ordered AlP0.25As0.75 (space group Pmm2, No. 25), -1.6% biaxial strain in the (001) plane; r2SCANh; theoretical band gap 1.98 eV
AlB4N5 (space group R3m, No. 160); WC; theoretical band gap 2.57 eV
SrPd2As2 (space group P4/nmm, No. 129); MS2; theoretical band gap 0.00 eV [expt.: SrPd2As2 (I4/mmm): band gap = 0 eV (a metal, no gap)]
Sc3YAl2N6 (space group Cm, No. 8); DFT-r2SCAN; theoretical band gap 2.74 eV
vacancy-ordered double perovskite Cs2SnCl6 (space group Fm-3m, No. 225); DFT-PBEsol; theoretical band gap 2.61 eV [expt.: band gap = 3.9 eV (vacancy-ordered double perovskite)]
Cs2SnPbCl6 (space group P4/mmm, No. 123), +1% biaxial strain in the (001) plane; DFT-PBE; theoretical band gap 1.35 eV
ordered HfS0.5Se1.5, two-dimensional (2D) nanosheet; DFT-HSE06; theoretical band gap 1.14 eV
GeSb2S4, two-dimensional (2D) nanosheet, +1% biaxial strain in its plane; rev-vdW-DF2; theoretical band gap 0.00 eV
rutile SnO2; HSE06@PBE; theoretical band gap 2.73 eV [expt.: band gap = 3.5 eV (rutile)]
GaAlPSb (space group Pmm2, No. 25), +4.5% shear strain between [010] and [001]; DFT-PBE; theoretical band gap 0.29 eV
WSSe, two-dimensional (2D) nanosheet; DFT-PBE; theoretical band gap 1.70 eV
ScInSe2Te (space group R3m), on the lattice of ScGaSe2Te; PBE+D3(BJ); theoretical band gap 0.00 eV
NaI (space group Pm-3m); TPSS; theoretical band gap 2.53 eV [expt.: NaI (Fm-3m): band gap = 5.8 eV]
CsNbWO6 (space group Imma, No. 74), +1.5% biaxial strain in the (100) plane; DFT (LDA); theoretical band gap 2.63 eV [expt.: unstrained CsNbWO6 (alloy, Fd-3m): band gap = 3.5 eV (diffuse reflectance)]
ordered Sn0.25Si0.25Ge0.5 (space group P3m1, No. 156), P3m1 order with 100% unlike pairs; DFT-PBEsol; theoretical band gap 0.00 eV
Mn2AlP (space group P21); DFT-PBEsol; theoretical band gap 0.00 eV
GaAl3P2As2 (space group Pm, No. 6), +2.4% uniaxial strain along [001], other dimensions held; GW (G0W0 from PBE); theoretical band gap 1.86 eV
PbZrO3 (space group Amm2, No. 38), +1.2% biaxial strain in the (001) plane; DFT (LDA); theoretical band gap 2.48 eV
Ge2As2Te5 (space group P-3m1, No. 164), +4.5% biaxial strain in the (0001) plane; rev-vdW-DF2 (remark: doubtful: the gap is so narrow that the bands may be crossed or inverted); theoretical band gap 0.06 eV
SiIn (space group Fm-3m, No. 225); revPBE; theoretical band gap 0.00 eV
Hf2SnSiO8 (space group P-1, No. 2), +1% biaxial strain in the (010) plane; r2SCAN+rVV10; theoretical band gap 3.55 eV
CuIn5Se8 (space group P-42m, No. 111), -1% biaxial strain in the (001) plane; DFT-PBE; theoretical band gap 0.15 eV [expt.: CuIn5Se8 (P-42m): band gap = 1.32 eV (film)]
GeBi2STe3, sheet; DFT-PBE; theoretical band gap 0.37 eV
ordered TlCl0.5I0.5 (space group Amm2, No. 38), -0.8% biaxial strain in the (001) plane; optB88-vdW; theoretical band gap 1.45 eV